Relaxed structures from a DFT study of Hf on Al's site in AlN (P63mc)

They can include metastable forms and reference structures, such as a clean host or a free molecule. Learned potentials proposed many of the starting structures, and made any amorphous part.

A periodic cell (Al31HfN32, charge -2, atomic moments summing to 1.5 μB), relaxed in r2SCAN with forces of up to 0.24 eV/Å left:
64
Lattice="7.7677 2.6908 -4.9791 -1.5535 8.0724 -4.9791 7.7677 2.6908 4.9791" pbc="T T T"
N 4.657 9.852 -8.019
N 7.781 9.857 -8.032
Al 3.114 8.964 -7.459
Al 6.217 8.977 -7.467
N 7.787 6.485 -5.584
N 3.178 8.976 -5.566
N 6.223 8.996 -5.577
N 9.365 8.985 -5.574
N 10.893 11.615 -5.556
N 4.637 6.289 -5.54
Hf 7.739 4.342 -5.306
Al -0.091 7.223 -4.973
Al 3.075 7.194 -4.977
Al 6.203 7.212 -4.968
Al 9.348 7.213 -4.958
Al 4.692 9.884 -4.982
Al 7.796 9.856 -5.012
Al 10.892 9.863 -4.957
Al 12.487 12.563 -4.949
N 1.544 4.492 -3.076
N 4.628 4.499 -3.05
N 10.892 4.491 -3.064
N 3.105 7.189 -3.081
N 6.2 7.201 -3.08
N 9.332 7.181 -3.068
N 12.422 7.178 -3.103
N 7.797 9.826 -3.133
N 4.654 9.872 -3.106
N 10.886 9.852 -3.052
N 13.962 9.878 -3.088
N 7.749 4.51 -3.016
Al -0.03 3.612 -2.475
Al 3.086 3.574 -2.484
Al 6.216 3.593 -2.51
Al 9.301 3.598 -2.514
Al 1.565 6.282 -2.486
Al 4.659 6.295 -2.486
Al 7.756 6.287 -2.502
Al 10.882 6.285 -2.473
Al 12.454 8.943 -2.459
Al 3.129 8.979 -2.463
Al 6.214 9.02 -2.474
Al 9.324 8.964 -2.461
N 1.881 0.827 -0.703
N 3.118 3.593 -0.586
N 6.22 3.595 -0.589
N 9.35 3.578 -0.603
N 13.576 6.13 -0.613
N 4.652 6.26 -0.592
N 7.745 6.271 -0.596
N 10.769 6.287 -0.589
N 6.209 8.859 -0.607
N 9.293 8.963 -0.569
Al 3.208 1.809 0.019
Al 4.67 4.483 -0.002
Al 7.795 4.483 -0.019
Al 10.91 4.49 -0.025
Al 6.2 7.132 0.002
Al 9.26 7.184 0.011
Al 12.295 7.182 0.037
N 7.835 4.514 1.88
N 10.911 4.492 1.859
Al 9.373 3.535 2.44
Al 6.222 3.59 2.542
